First-principles data

Within LDA, TiSnSSe3 (Cm) is found to have a volume per atom of 22.5 Å^3/atom. SnSiC2 (R3m) was studied in PET-OMat-S (machine-learned potential), where its volume per atom equals 13.4 Å^3/atom. monoclinic Ag2Ga2Se3S (C2) was studied in PET-MAD-S 1.6 (machine-learned potential), where its volume per atom equals 23.9 Å^3/atom. Within PBEsol, orthorhombic Ta2CuAl (Pmmm) is found to have a volume per atom of 15.4 Å^3/atom. Within PET-OMAD-S (machine-learned potential), wurtzite MgTe (P63mc) is found to have a volume per atom of 33.3 Å^3/atom. When it is measured, the volume is 32.42 Å³/atom (diffraction). Within PBEsol, Sr4Te3S (Pm-3m) is found to have a volume per atom of 33.9 Å^3/atom. MoAlB MAB phase (Cmcm) was studied in PBEsol, where its volume per atom equals 11.4 Å^3/atom. Experimentally, it has a volume of 11.61 Å³/atom (diffraction). Within MACE-MPA-0 (machine-learned potential), monoclinic RuNiSi2 (P21) is found to have a volume per atom of 12.2 Å^3/atom. CoRuNi3Si10 (Imm2) was studied in GFN1-xTB (tight binding), where its volume per atom equals 14.8 Å^3/atom. Within PBE, triclinic Be2SiGeAs2P2 (P1) is found to have a volume per atom of 18.6 Å^3/atom. orthorhombic WMoTe4 (Pmn21) was studied in rev-vdW-DF2, where its volume per atom equals 25.9 Å^3/atom. Within PBEsol, orthorhombic Hf3TiO8 (Immm) is found to have a volume per atom of 11.8 Å^3/atom.